CaRa2SeO6 (Fm-3m)
functional: HSE06
remark: doubtful: it includes the strain energy of another functional's geometry
enthalpy of formation: -2.1 eV/atom

SnGeTe2 (R3m), sheet, 1 layer
functional: r2SCAN+rVV10
enthalpy of formation: 0.0 eV/atom

cubic titanium disulfide
functional: r²SCAN
enthalpy of formation: -1.5 eV/atom
lab value: TiS2 (P-3m1): formation enthalpy = -407 kJ/mol (powder, thermochemical tables of Kubaschewski et al.)

Sn3VS3Se5 (Pm), 2D sheet, layer number N = 1
functional: r2SCAN+D3(BJ)
remark: doubtful: it includes the strain energy of another functional's geometry
enthalpy of formation: -0.5 eV/atom

NiYGeSi (Cmcm)
functional: r²SCAN
enthalpy of formation: -0.9 eV/atom

Al6RhIrNb4 (P-3m1)
functional: GGA-PBEsol
enthalpy of formation: -0.6 eV/atom

Ta4Mo3Ir (Pmmm)
functional: PET-OMAD-S (machine-learned potential)
enthalpy of formation: -0.3 eV/atom

SrMgP2O7 (C2)
functional: AM05
enthalpy of formation: -2.7 eV/atom

ordered Sn0.5Ge0.5Se2 (C2/c)
functional: N12
remark: doubtful: it includes the strain energy of another functional's geometry
enthalpy of formation: -0.2 eV/atom

VHfSe3Te (Cm)
functional: r2SCAN+D3(BJ)
remark: doubtful: it includes the strain energy of another functional's geometry
enthalpy of formation: -1.0 eV/atom

SnNb2Te6 (C2/m)
functional: r2SCAN+rVV10
enthalpy of formation: -0.4 eV/atom

CoRh2SeS3 (R-3m)
functional: GGA-PBEsol
enthalpy of formation: -0.5 eV/atom